formula  symmetry  system  functional  result  measured
Sr2La2MgTi3O12  P1  -  HSE  magnetic moment 0.00 μ_B/atom  -
Sc4Ni2Hg5  I4/mmm  -  r²SCAN  γ (most stable face and termination) 0.37 J/m^2; WF of the most easily formed facet in its most stable termination 4.12 eV  -
samarium zirconium fluoride SmZrF7  P21  -  r²SCAN  calculated density 4.27 g/cm³; E_compound − E_competing phases 27 meV atom⁻¹  -
molybdenum telluride MoTe2  P63/mmc  (0001) face  band alignment (HSE06, as a correction to r2SCAN+rVV10)  HER driving force of conduction-band electrons at pH 7 from HSE06 0.08 eV; E(O₂/H₂O) − E_V (HSE06, pH 7) -0.43 eV; minimum HSE06 band-edge margin of the lowest-energy surface for straddling the water redox potentials at neutral pH -0.43 eV  -
NaLa(SO4)2  P-1  -  HSE  calculated bandgap energy 7.44 eV  -
ordered Hg0.5Cd0.5Te  I-42d  neutral missing Hg atom  r2SCAN+rVV10  vacancy-induced Δμ_tot 0.00 μ_B  -
manganese aluminum germanide Mn2Al2Ge  C2/m  (100) face  r²SCAN  work function 4.27 eV  -
CaSn4Te5  R-3m  -  r²SCAN  magnitude of the exchange splitting of the conduction band edge 0.00 eV; energy separation to the next conduction band at the CBM 0.15 eV; minimum VB1–VB2 splitting over states near the VBM 0.52 eV; lowest hole effective mass in any crystal direction 0.06 mₑ; hole effective mass in the heaviest direction 0.35 mₑ; magnitude of the exchange splitting of the valence band edge 0.00 eV  -
PbCuAsO4  P-1  -  DD-RSH-CAM with spin-orbit coupling  calculated bandgap difference (lowest direct − fundamental, DD-RSH-CAM) 0.15 eV  -
magnesium nickel carbide Mg2Ni4C  Fd-3m  -  r²SCAN  magnetic moment 0.00 μ_B/atom  -
Zr6AuIn intermetallic  Pm-3  (201) face  r²SCAN  work function 3.74 eV  -
Sn2Ge2O7  P-1  -  r²SCAN  calculated density 5.48 g/cm³; E_compound − E_competing phases 88 meV atom⁻¹; cohesive energy per atom 4.78 eV per atom  -
olivine-type LiScSiO4  -  neutral missing O atom  r²SCAN  vacancy-induced Δμ_tot 0.00 μ_B  -
Ti5Ni2Zn4 intermetallic  I4/mmm  (001) face, slab: large  the study of adsorption in BEEF-vdW (on RPBE's structures)  Bayesian error estimate for the CO adsorption energy (BEEF-vdW) 0.11 eV  -
NaSr3NbO6  R-3c  -  r2SCAN+rVV10  V/N 14.4 A^3/atom  -
calcium magnesium nitride CaMg2N2  P-3m1  -  HSE  calculated bandgap energy 3.30 eV  band gap = 3.2 eV (trigonal P-3m1, powder, 300 K, diffuse reflectance)
barium hafnium sulfide BaHfS3  Pnma  (120) face  r2SCAN+rVV10  surface energy σ 0.85 J/m^2  -
thorium carbide Th2C  R-3m  (0001) face  r2SCAN+rVV10  surface energy σ 0.91 J/m^2  -
potassium silver selenide KAgSe  P4/nmm  -  HSE  formation energy from the elements -0.78 eV per atom  -
scandium rhodium telluride Sc6RhTe2  P-62m  -  r2SCAN+rVV10, for its lowest face  surface energy γ 0.96 J/m^2; electron work function 3.27 eV  -
lithium vanadium oxide LiVO3  R-3  (10-17) face  r²SCAN  surface energy σ 0.47 J/m^2  -
chromium tantalum oxide CrTaO4  I41md  -  r²SCAN  magnetic moment 0.00 μ_B/atom  -
BaIn2Te4  Cccm  -  HSE  calculated smallest valence-to-conduction band separation at the same k-point 1.87 eV; calculated band gap including spin-orbit coupling 1.46 eV  -
HfZr3O8  I-42m  -  HSE  calculated smallest valence-to-conduction band separation at the same k-point 5.88 eV; calculated band gap including spin-orbit coupling 5.83 eV  -